Computed values

SevenNet-0 (machine-learned potential) predicts that CoSi2Al6 (P-62m, no. 189) has an incompressibility of 82 GPa.
GGA-PBEsol gives EuMg2Au (Cmcm) an incompressibility of 48 GPa.
r²SCAN gives TaPd (P4/mmm, no. 123) an incompressibility of 223 GPa.
GGA-PBEsol predicts that scandium aluminate (ScAlO3) (P21/m, no. 11) has an incompressibility of 155 GPa. As measured, ScAlO3 (GdFeO3-type perovskite, Pnma) has a bulk modulus of 218 GPa (isothermal, from high-pressure compression).
SevenNet-0 (machine-learned potential) predicts that TiZrNi (I4mm, no. 107) has an incompressibility of 114 GPa.
HSE06 gives MgZr3O (Pm-3m, no. 221) an incompressibility of 126 GPa.
GGA-PBEsol predicts that KBaSc2O6 (P4/mmm) has an incompressibility of 113 GPa.
SevenNet-0 (machine-learned potential) predicts that Mg3CdO4 (Cmmm, no. 65) has an incompressibility of 148 GPa.
PET-MAD-S 1.6+D3(BJ) (machine-learned potential) predicts that KGaSi (P63/mmc, no. 194) has an incompressibility of 38 GPa.
AFQMC gives zinc-blende gallium phosphide an incompressibility of 96 GPa. As measured, GaP (F-43m) has a bulk modulus of 88.7 GPa.
GGA-PBEsol predicts that Ca2BiSb2 (Immm, no. 71) has an incompressibility of 46 GPa.
PET-OMat-S (machine-learned potential) gives Y5Ge (C2/m, no. 12) (remark: doubtful) an incompressibility of 39 GPa.
PET-OMAD-S (machine-learned potential) predicts that Si2TeS3 (C2) has an incompressibility of 24 GPa.
PET-OMat-S (machine-learned potential) gives Ba2AgN (R3m, no. 160) an incompressibility of 29 GPa.
PET-OMAD-S (machine-learned potential) gives SrLaCu4Si4 (Cmmm) an incompressibility of 96 GPa.
PBE0+SOC gives NbIrPb (F-43m, no. 216) an incompressibility of 183 GPa.